DFT results

## ZnY<sub>2</sub>GeO<sub>6</sub> (R-3)
GW (G0W0@r2SCAN) results
theoretical E<sub>g</sub> (direct): 6.166 eV

## B<sub>3</sub>PAsSb (P3m1)
GW (G0W0@PBEsol) results
theoretical E<sub>g</sub> (direct): 2.142 eV

## ordered Al<sub>2</sub>S<sub>2</sub>Te<sub>0.5</sub>Se<sub>0.5</sub> (Cm), -1.5% biaxial strain in the (100) plane
HSEsol results
theoretical E<sub>g</sub> (direct): 1.845 eV

## Zn3S2Te (I-4m2), +2.4% biaxial strain in the (001) plane
r2SCANh results
theoretical E<sub>g</sub> (direct): 2.252 eV

## InGaN2 (Cm)
evGW0@PBEsol results
theoretical E<sub>g</sub> (direct): 1.290 eV
observed: In0.5Ga0.5N (alloy, wurtzite, P63mc): band gap = 1.75 eV (film, 295 K, optical absorption)

## ordered Cs<sub>0.5</sub>K<sub>0.5</sub>Se<sub>0.5</sub>S<sub>0.5</sub> (P3m1)
PBE0 results
theoretical E<sub>g</sub> (direct): 3.071 eV

## ordered Zr<sub>0.75</sub>Hf<sub>0.25</sub>O<sub>2</sub> (I-42m)
DFT (r2SCAN) results
theoretical E<sub>g</sub> (direct): 4.777 eV

## MgCN2 (R-3m), +0.5% uniaxial strain along [0001]
hybrid DFT (HSE06) results
theoretical E<sub>g</sub> (direct): 5.925 eV
total energy per atom referenced to zero strain: 0.276 meV/atom
σ (uniaxial, tension positive): 1.793 GPa

## Pb4Mg3Se2Te5 (R3m)
hybrid DFT (HSE06) results
theoretical E<sub>g</sub> (direct): 1.400 eV
hole eff. mass (directional harmonic avg.): 0.888 m₀

## MgZn3S3Se (P3m1), on the lattice of CdZn3S3Se
GLLB-SC results
theoretical E<sub>g</sub> (direct): 2.789 eV

## InAl3P3Sb (R3m)
HISS results
theoretical E<sub>g</sub> (direct): 1.756 eV
hole eff. mass (directional harmonic avg.): 0.278 m₀

## ordered WS<sub>1.75</sub>Se<sub>0.25</sub> (Cm)
HSE06+D3(BJ) results
theoretical E<sub>g</sub> (direct): 2.006 eV

## SrAg<sub>6</sub>F<sub>8</sub> (R-3)
DFT (LDA) results
theoretical E<sub>g</sub> (direct): 0.772 eV

## α-germanium(IV) nitride
hybrid DFT (HSE06) results
theoretical E<sub>g</sub> (direct): 3.854 eV

## LiScAuAl (F-43m)
HSE12s results
theoretical E<sub>g</sub> (direct): 1.387 eV
hole eff. mass (directional harmonic avg.): 0.327 m₀
Voigt–Reuss–Hill shear modulus: 66.07 GPa
Young's modulus (Voigt–Reuss–Hill average): 161.8 GPa
elastic constant C<sub>11</sub>: 150.6 GPa
elastic constant C<sub>12</sub>: 71.29 GPa

## Cs<sub>2</sub>Pd<sub>2</sub>PtSe<sub>4</sub> (Fmmm)
AM05 results
theoretical E<sub>g</sub> (direct): 1.155 eV